Q: What does PBEsol give for wurtzite zinc sulphide (remark: without LO-TO splitting)?
A: The highest zone-center phonon is 338 cm⁻¹.
Experiment gives ZnS (F-43m) a highest zone-centre phonon of 278 cm⁻¹ (at 16 K, by Raman scattering).